Formula, Symmetry, Case, Theory, Remark, Formation energy [eV per atom], observed
A15 SnNb3, -, using the r²SCAN-relaxed structure, RPA, from white Sn, -0.27, "NbSn0.3333 (alloy, Pm-3n): formation enthalpy -21.59 kJ/mol (298 K, Knudsen effusion mass spectrometry at high temperature)"
RbH3Se2O6, No. 19, -, r2SCAN, -, -1.10, -